According to GGA-PBEsol, SnAu₂SbBi₂ (Cm) has a volume per atom of 26.8 Å3/atom. According to EAM (force field), CuPdZrMg (F-43m) has a volume per atom of 17.5 Å3/atom. At the GGA-PBEsol level, L12 Pt₃Cr (Pm-3m) shows a volume per atom of 14.4 Å3/atom. In experiments on it, the volume is 14.52 Å³/atom (diffraction). At the MACE-MPA-0 (machine-learned potential) level, Co4Cu3Ag3Al4 (P-1) shows a volume per atom of 13.4 Å3/atom. According to GGA-PBEsol, In₃Rb (I-4m2) has a volume per atom of 34.2 Å3/atom. According to GGA-PBEsol, Ni₄CoSc₅ (P4/mmm) has a volume per atom of 15.1 Å3/atom. According to r2SCAN+D3(BJ), Zr₂Hf₃S₆Se₄ (Cm) has a volume per atom of 23.7 Å3/atom. At the r²SCAN level, SnZnNb₄C₂ (P-6m2) shows a volume per atom of 15.2 Å3/atom. According to GGA-PBEsol, SrGe2O5 (P-1) has a volume per atom of 12.0 Å3/atom. At the HSE level, Al₃W₆NbTa₂ (Immm) (remark: doubtful: it relaxed to a cell whose proportions differ from the given one's by over 8%) shows a volume per atom of 16.2 Å3/atom. At the GGA-PBEsol level, InCu₄Sb (F-43m) shows a volume per atom of 15.1 Å3/atom. At the MACE-MPA-0 (machine-learned potential) level, Ta6Nb6Pd3Pt (R3) shows a volume per atom of 17.3 Å3/atom.